Computed values

formula, symmetry, system, method, remark, result, measured
RhGe₂, Fm3̄m, -, PBEsol, -, volume 16.8 Å³/atom, -
In2AlGaTe3Se, Cm, -, MS0, doubtful: it includes the strain energy of another functional's geometry, formation energy -0.37 eV/atom, -
HoCo₃B₂, P6/mmm, +1.5% uniaxial strain along [11-20], OFR2, -, magnetic moment 0.71 μB/atom, unstrained HoCo3B2 (P6/mmm): saturation moment per atom = 1.627 μB (magnetization at 4.2 K up to 7 T)
orthorhombic CuGeO3, Pmma, -1.5% uniaxial strain along [010], r2SCAN+D3(BJ), not the ground state; doubtful, lowest optical phonon at the zone centre (negative if imaginary) 56.50 cm⁻¹, -
YbNi₄Au, F4̄3m, -, MACE-MPA-0 (machine-learned potential), -, volume 13.8 Å³/atom, -
Heusler MnPd₂In, -, -, WC, -, density of states within about 0.2 eV of the Fermi level 0.481 states/eV per atom; mean Fermi velocity 7.018 10⁵ m/s; spin polarisation near the Fermi level -21.87 %; largest spin moment on one atom 3.969 μB, "ordered moment = 4.3 μB (cubic, for Mn, 4.2 K)"
CsSrH₂F, P4/mmm, at 1.5 GPa, HSE06, -, volume 21.5 Å³/atom, -
Mg₄RhPd₂Au, R3̄m, -1% uniaxial strain along [0001], r2SCAN, -, calculated band gap 0.00 eV, -
VGa₂F₄, I4/mmm, -, r2SCAN, -, magnetic moment 0.30 μB/atom, -
SrO₂, Cmcm, +1.5% uniaxial strain along [001], r2SCAN+D3(BJ), -, lowest optical phonon at the zone centre (negative if imaginary) 83.15 cm⁻¹; mean electronic relative permittivity 2.682; long-wavelength refractive index (mean over directions) 1.638, -
Ca₃Sb₂S₄Te₂, R3̄m, -1.5% biaxial strain in the (0001) plane, HSE06+D3(BJ), -, calculated band gap 1.56 eV, -
SnBr2, C2/m, at 8 GPa, r2SCAN+rVV10, -, lowest optical phonon at the zone centre (negative if imaginary) 42.96 cm⁻¹, -
Li₆S₂Se, I4/mmm, -, PBEsol, -, hole mass (harmonic mean over directions) 0.693 m_e; shear modulus (Hill average) 31.00 GPa; Young's modulus (Hill average) 73.80 GPa; elastic constant C11 81.47 GPa; elastic constant C12 17.79 GPa, -
MnAlSi, I4mm, -, PBEsol, -, lattice constant a 3.000 Å; lattice constant c 7.932 Å; density 5.118 g/cm³; mean distance to the nearest neighbour 2.431 Å, -
SrCaYAgSe₄, P2/m, +0.8% biaxial strain in the (001) plane, PBEsol, -, volume 25.5 Å³/atom, -
HfZrMoCo, P4mm, -, vdW-DF2, -, magnetic moment 0.10 μB/atom, -
Ba₂ScTaO₆, C2/m, -, PBEsol, -, bulk modulus 163 GPa, -
BaPt, P63/mmc, -, r2SCAN, -, lowest optical phonon at the zone centre (negative if imaginary) 53.79 cm⁻¹, -
hexagonal MoP, -, +3% shear strain between [0001] and [11-20], PBEsol, without LO-TO splitting, highest zone-center phonon 438 cm-1, "unstrained MoP (P-6m2): highest zone-centre phonon = 409 cm⁻¹ (single crystal, Raman at room temperature)"
cubic ScN, -, +4.5% uniaxial strain along [111], SCAN, -, calculated band gap 0.24 eV, unstrained ScN (Fm-3m): band gap = 0.9 eV
WSi2C3, P63mc, -, PBEsol, -, volume 11.1 Å³/atom, -
V₂CN, P3m1, -, r2SCAN, -, formation energy -0.88 eV/atom, -
AlCoRhNi, Pmmm, -, PBEsol, -, calculated band gap 0.00 eV, -
Cd₅S₃Se₂, I4̄m2, -, r2SCAN, without LO-TO splitting, highest zone-center phonon 281 cm-1, -